formula, space group, case, functional, CBM depth below vacuum [eV], observed
rock salt strontium monotelluride, -, "(110) slab, film 7.0 angstroms in thickness", vdW-DF, 2.41, SrTe (Fm-3m): electron affinity 2.4 eV (temperature dependence of conductivity and thermionic emission)
zinc-blende SiGe, F-43m, "(110) surface, 4.0 Å film, hydrogen-capped", PBE, 2.89, -